{"formula": "monoclinic RbBSe3", "sg": "P2_1/c, #14", "xc": "r²SCAN", "κ_ph,a (300 K, r2SCAN BTE) [W/(m·K)]": 0.35, "phonon thermal conductivity along b at room temperature from r²SCAN Boltzmann transport calculations [W/(m·K)]": 0.33, "lattice thermal conductivity along the c axis at room temperature (BTE, r2SCAN) [W/(m·K)]": 0.86, "phonon mean-free-path at a normalised accumulated thermal conductivity of 0.5 at room temperature (Peierls–Boltzmann equation, r²SCAN) [nm]": 7.9, "direction-averaged phonon thermal conductivity of the isotopically pure crystal at room temperature from the Boltzmann transport equation with r2SCAN [W/(m·K)]": 0.52, "fractional four-phonon contribution to the inverse lifetime of heat-carrying phonons at room temperature from Boltzmann transport theory at the r2SCAN level [%]": 14.0}
{"formula": "SrNd2O4", "sg": "Fd-3m", "xc": "r²SCAN", "κ_ph,a (300 K, r2SCAN BTE) [W/(m·K)]": 10.70, "phonon thermal conductivity along b at room temperature from r²SCAN Boltzmann transport calculations [W/(m·K)]": 10.70, "lattice thermal conductivity along the c axis at room temperature (BTE, r2SCAN) [W/(m·K)]": 10.70, "phonon mean-free-path at a normalised accumulated thermal conductivity of 0.5 at room temperature (Peierls–Boltzmann equation, r²SCAN) [nm]": 126.0, "direction-averaged phonon thermal conductivity of the isotopically pure crystal at room temperature from the Boltzmann transport equation with r2SCAN [W/(m·K)]": 10.85, "fractional four-phonon contribution to the inverse lifetime of heat-carrying phonons at room temperature from Boltzmann transport theory at the r2SCAN level [%]": 4.4}
{"formula": "orthorhombic ordered MgTe0.75S0.25", "sg": "Pmm2, #25", "xc": "r²SCAN", "κ_ph,a (300 K, r2SCAN BTE) [W/(m·K)]": 10.22, "phonon thermal conductivity along b at room temperature from r²SCAN Boltzmann transport calculations [W/(m·K)]": 7.82, "lattice thermal conductivity along the c axis at room temperature (BTE, r2SCAN) [W/(m·K)]": 7.62, "phonon mean-free-path at a normalised accumulated thermal conductivity of 0.5 at room temperature (Peierls–Boltzmann equation, r²SCAN) [nm]": 102.1, "direction-averaged phonon thermal conductivity of the isotopically pure crystal at room temperature from the Boltzmann transport equation with r2SCAN [W/(m·K)]": 8.97, "r2SCAN four-phonon scattering fraction for heat-carrying modes at room temperature [%]": 12.9}
{"formula": "tetragonal CuGa2AsSe2", "sg": "I-4m2, #119", "xc": "r²SCAN", "κ_ph,a (300 K, r2SCAN BTE) [W/(m·K)]": 10.79, "phonon thermal conductivity along b at room temperature from r²SCAN Boltzmann transport calculations [W/(m·K)]": 10.79, "lattice thermal conductivity along the c axis at room temperature (BTE, r2SCAN) [W/(m·K)]": 7.16, "phonon mean-free-path at a normalised accumulated thermal conductivity of 0.5 at room temperature (Peierls–Boltzmann equation, r²SCAN) [nm]": 123.1, "direction-averaged phonon thermal conductivity of the isotopically pure crystal at room temperature from the Boltzmann transport equation with r2SCAN [W/(m·K)]": 9.72, "fractional four-phonon contribution to the inverse lifetime of heat-carrying phonons at room temperature from Boltzmann transport theory at the r2SCAN level [%]": 13.1}
{"formula": "monoclinic ordered ZnSnSb0.5As1.5", "sg": "C2, #5", "xc": "r2SCAN+rVV10", "κ_ph,a (300 K, r2SCAN BTE) [W/(m·K)]": 13.39, "phonon thermal conductivity along b at room temperature from r²SCAN Boltzmann transport calculations [W/(m·K)]": 12.41, "lattice thermal conductivity along the c axis at room temperature (BTE, r2SCAN) [W/(m·K)]": 13.37, "phonon mean-free-path at a normalised accumulated thermal conductivity of 0.5 at room temperature (Peierls–Boltzmann equation, r²SCAN) [nm]": 220.1, "direction-averaged phonon thermal conductivity of the isotopically pure crystal at room temperature from the Boltzmann transport equation with r2SCAN [W/(m·K)]": 13.32, "4-phonon to total scattering rate ratio τ_4ph⁻¹/τ_tot⁻¹ for heat-carrying modes at room temperature (r2SCAN with dispersion correction) [%]": 10.8}
{"formula": "tetragonal silver gallium telluride", "sg": "I-42d, #122", "xc": "r2SCAN+rVV10", "κ_ph,a (300 K, r2SCAN BTE) [W/(m·K)]": 1.54, "phonon thermal conductivity along b at room temperature from r²SCAN Boltzmann transport calculations [W/(m·K)]": 1.54, "lattice thermal conductivity along the c axis at room temperature (BTE, r2SCAN) [W/(m·K)]": 1.50, "phonon mean-free-path at a normalised accumulated thermal conductivity of 0.5 at room temperature (Peierls–Boltzmann equation, r²SCAN) [nm]": 36.5, "direction-averaged phonon thermal conductivity of the isotopically pure crystal at room temperature from the Boltzmann transport equation with r2SCAN [W/(m·K)]": 1.53, "fractional four-phonon contribution to the inverse lifetime of heat-carrying phonons at room temperature from Boltzmann transport theory at the r2SCAN level [%]": 26.3, "measured": "thermal conductivity = 1 W/(m K) (chalcopyrite, 300 K)"}
{"formula": "wurtzite zinc selenide", "xc": "r²SCAN", "κ_ph,a (300 K, r2SCAN BTE) [W/(m·K)]": 16.56, "phonon thermal conductivity along b at room temperature from r²SCAN Boltzmann transport calculations [W/(m·K)]": 16.56, "lattice thermal conductivity along the c axis at room temperature (BTE, r2SCAN) [W/(m·K)]": 17.54, "phonon mean-free-path at a normalised accumulated thermal conductivity of 0.5 at room temperature (Peierls–Boltzmann equation, r²SCAN) [nm]": 106.5, "direction-averaged phonon thermal conductivity of the isotopically pure crystal at room temperature from the Boltzmann transport equation with r2SCAN [W/(m·K)]": 17.87, "fractional four-phonon contribution to the inverse lifetime of heat-carrying phonons at room temperature from Boltzmann transport theory at the r2SCAN level [%]": 16.8, "measured": "ZnSe (F-43m): thermal conductivity = 19 W/(m K) (300 K); ZnSe (cubic, F-43m): thermal conductivity = 18 W/(m K) (single crystal)"}
{"formula": "trigonal CdZrN2", "sg": "P3m1, #156", "xc": "r²SCAN", "κ_ph,a (300 K, r2SCAN BTE) [W/(m·K)]": 7.75, "phonon thermal conductivity along b at room temperature from r²SCAN Boltzmann transport calculations [W/(m·K)]": 7.75, "lattice thermal conductivity along the c axis at room temperature (BTE, r2SCAN) [W/(m·K)]": 5.31, "phonon mean-free-path at a normalised accumulated thermal conductivity of 0.5 at room temperature (Peierls–Boltzmann equation, r²SCAN) [nm]": 15.6, "direction-averaged phonon thermal conductivity of the isotopically pure crystal at room temperature from the Boltzmann transport equation with r2SCAN [W/(m·K)]": 7.05, "fractional four-phonon contribution to the inverse lifetime of heat-carrying phonons at room temperature from Boltzmann transport theory at the r2SCAN level [%]": 10.8}
{"formula": "orthorhombic Y3SbO7", "sg": "Cmcm, #63", "xc": "r²SCAN", "κ_ph,a (300 K, r2SCAN BTE) [W/(m·K)]": 1.98, "phonon thermal conductivity along b at room temperature from r²SCAN Boltzmann transport calculations [W/(m·K)]": 1.83, "lattice thermal conductivity along the c axis at room temperature (BTE, r2SCAN) [W/(m·K)]": 3.10, "phonon mean-free-path at a normalised accumulated thermal conductivity of 0.5 at room temperature (Peierls–Boltzmann equation, r²SCAN) [nm]": 7.9, "direction-averaged phonon thermal conductivity of the isotopically pure crystal at room temperature from the Boltzmann transport equation with r2SCAN [W/(m·K)]": 2.31, "fractional four-phonon contribution to the inverse lifetime of heat-carrying phonons at room temperature from Boltzmann transport theory at the r2SCAN level [%]": 21.0}
{"formula": "Pb2P2Se6", "sg": "P21/c", "xc": "r2SCAN+rVV10", "κ_ph,a (300 K, r2SCAN BTE) [W/(m·K)]": 0.38, "phonon thermal conductivity along b at room temperature from r²SCAN Boltzmann transport calculations [W/(m·K)]": 0.35, "lattice thermal conductivity along the c axis at room temperature (BTE, r2SCAN) [W/(m·K)]": 0.41, "phonon mean-free-path at a normalised accumulated thermal conductivity of 0.5 at room temperature (Peierls–Boltzmann equation, r²SCAN) [nm]": 13.6, "direction-averaged phonon thermal conductivity of the isotopically pure crystal at room temperature from the Boltzmann transport equation with r2SCAN [W/(m·K)]": 0.37, "fractional four-phonon contribution to the inverse lifetime of heat-carrying phonons at room temperature from Boltzmann transport theory at the r2SCAN level [%]": 28.5}
{"formula": "monoclinic ordered In0.75Ga0.25N", "sg": "Cm, #8", "xc": "r²SCAN", "κ_ph,a (300 K, r2SCAN BTE) [W/(m·K)]": 53.96, "phonon thermal conductivity along b at room temperature from r²SCAN Boltzmann transport calculations [W/(m·K)]": 63.10, "lattice thermal conductivity along the c axis at room temperature (BTE, r2SCAN) [W/(m·K)]": 56.22, "phonon mean-free-path at a normalised accumulated thermal conductivity of 0.5 at room temperature (Peierls–Boltzmann equation, r²SCAN) [nm]": 239.1, "direction-averaged phonon thermal conductivity of the isotopically pure crystal at room temperature from the Boltzmann transport equation with r2SCAN [W/(m·K)]": 58.29, "fractional four-phonon contribution to the inverse lifetime of heat-carrying phonons at room temperature from Boltzmann transport theory at the r2SCAN level [%]": 6.1}
{"formula": "tetragonal Ba2ZnN2", "sg": "I4/mmm, #139", "xc": "r²SCAN", "κ_ph,a (300 K, r2SCAN BTE) [W/(m·K)]": 2.65, "phonon thermal conductivity along b at room temperature from r²SCAN Boltzmann transport calculations [W/(m·K)]": 2.65, "lattice thermal conductivity along the c axis at room temperature (BTE, r2SCAN) [W/(m·K)]": 3.27, "phonon mean-free-path at a normalised accumulated thermal conductivity of 0.5 at room temperature (Peierls–Boltzmann equation, r²SCAN) [nm]": 8.0, "direction-averaged phonon thermal conductivity of the isotopically pure crystal at room temperature from the Boltzmann transport equation with r2SCAN [W/(m·K)]": 2.88, "fractional four-phonon contribution to the inverse lifetime of heat-carrying phonons at room temperature from Boltzmann transport theory at the r2SCAN level [%]": 14.8}
{"formula": "rhombohedral Mg3MoO6", "sg": "R3, #146", "xc": "r²SCAN", "κ_ph,a (300 K, r2SCAN BTE) [W/(m·K)]": 6.74, "phonon thermal conductivity along b at room temperature from r²SCAN Boltzmann transport calculations [W/(m·K)]": 6.74, "lattice thermal conductivity along the c axis at room temperature (BTE, r2SCAN) [W/(m·K)]": 6.13, "phonon mean-free-path at a normalised accumulated thermal conductivity of 0.5 at room temperature (Peierls–Boltzmann equation, r²SCAN) [nm]": 36.9, "direction-averaged phonon thermal conductivity of the isotopically pure crystal at room temperature from the Boltzmann transport equation with r2SCAN [W/(m·K)]": 6.63, "fractional four-phonon contribution to the inverse lifetime of heat-carrying phonons at room temperature from Boltzmann transport theory at the r2SCAN level [%]": 4.4}
{"formula": "orthorhombic BaGa2Te2Se2", "sg": "Cccm, #66", "xc": "r²SCAN", "κ_ph,a (300 K, r2SCAN BTE) [W/(m·K)]": 2.29, "phonon thermal conductivity along b at room temperature from r²SCAN Boltzmann transport calculations [W/(m·K)]": 1.05, "lattice thermal conductivity along the c axis at room temperature (BTE, r2SCAN) [W/(m·K)]": 0.88, "phonon mean-free-path at a normalised accumulated thermal conductivity of 0.5 at room temperature (Peierls–Boltzmann equation, r²SCAN) [nm]": 17.9, "direction-averaged phonon thermal conductivity of the isotopically pure crystal at room temperature from the Boltzmann transport equation with r2SCAN [W/(m·K)]": 1.42, "fractional four-phonon contribution to the inverse lifetime of heat-carrying phonons at room temperature from Boltzmann transport theory at the r2SCAN level [%]": 8.5}
{"formula": "tetragonal ordered GaSb0.5As0.5", "sg": "I-42d, #122", "xc": "r2SCAN+rVV10", "κ_ph,a (300 K, r2SCAN BTE) [W/(m·K)]": 22.67, "phonon thermal conductivity along b at room temperature from r²SCAN Boltzmann transport calculations [W/(m·K)]": 22.67, "lattice thermal conductivity along the c axis at room temperature (BTE, r2SCAN) [W/(m·K)]": 19.90, "phonon mean-free-path at a normalised accumulated thermal conductivity of 0.5 at room temperature (Peierls–Boltzmann equation, r²SCAN) [nm]": 184.2, "direction-averaged phonon thermal conductivity of the isotopically pure crystal at room temperature from the Boltzmann transport equation with r2SCAN [W/(m·K)]": 22.12, "fractional four-phonon contribution to the inverse lifetime of heat-carrying phonons at room temperature from Boltzmann transport theory at the r2SCAN level [%]": 10.2}
{"formula": "monoclinic calcium pyroborate", "sg": "P2_1/c, #14", "xc": "r²SCAN", "κ_ph,a (300 K, r2SCAN BTE) [W/(m·K)]": 4.52, "phonon thermal conductivity along b at room temperature from r²SCAN Boltzmann transport calculations [W/(m·K)]": 3.21, "lattice thermal conductivity along the c axis at room temperature (BTE, r2SCAN) [W/(m·K)]": 3.49, "phonon mean-free-path at a normalised accumulated thermal conductivity of 0.5 at room temperature (Peierls–Boltzmann equation, r²SCAN) [nm]": 19.3, "direction-averaged phonon thermal conductivity of the isotopically pure crystal at room temperature from the Boltzmann transport equation with r2SCAN [W/(m·K)]": 3.80, "fractional four-phonon contribution to the inverse lifetime of heat-carrying phonons at room temperature from Boltzmann transport theory at the r2SCAN level [%]": 15.3}